{"compound": "hexagonal Ti6GaSn", "space_group": "P-6m2", "method": "DFT-PBEsol", "shear modulus [GPa]": 35, "Young's modulus [GPa]": 97}
{"compound": "D03 triiron silicide", "method": "DFT-r2SCAN", "shear modulus [GPa]": 49, "Young's modulus [GPa]": 136, "observed": "shear modulus = 88 GPa (experimental value quoted from Rausch and Kayser), Young's modulus = 203.07 GPa"}